Calculated properties

* Sn2Sb2Te4S (P-3m1): HSE06+D3 volume 29 Å³/atom
* Cd4Al6O12Te (I-43m): r2SCAN volume 16 Å³/atom
* Li2TiF6 (P42/mnm): HSE06 volume 11 Å³/atom; vs experiment: volume = 10.64 Å³/atom (diffraction)
* tetragonal lanthanum copper oxytelluride (P4/nmm): r2SCAN+rVV10 volume 20 Å³/atom